K3Ta2S11 (C2/c): theory against experiment

### Volume
| source | value | notes |
|---|---|---|
| measured | 25.98 Å³/atom | diffraction |
| r²SCAN+rVV10 | 25.82 Å³/atom | calculated |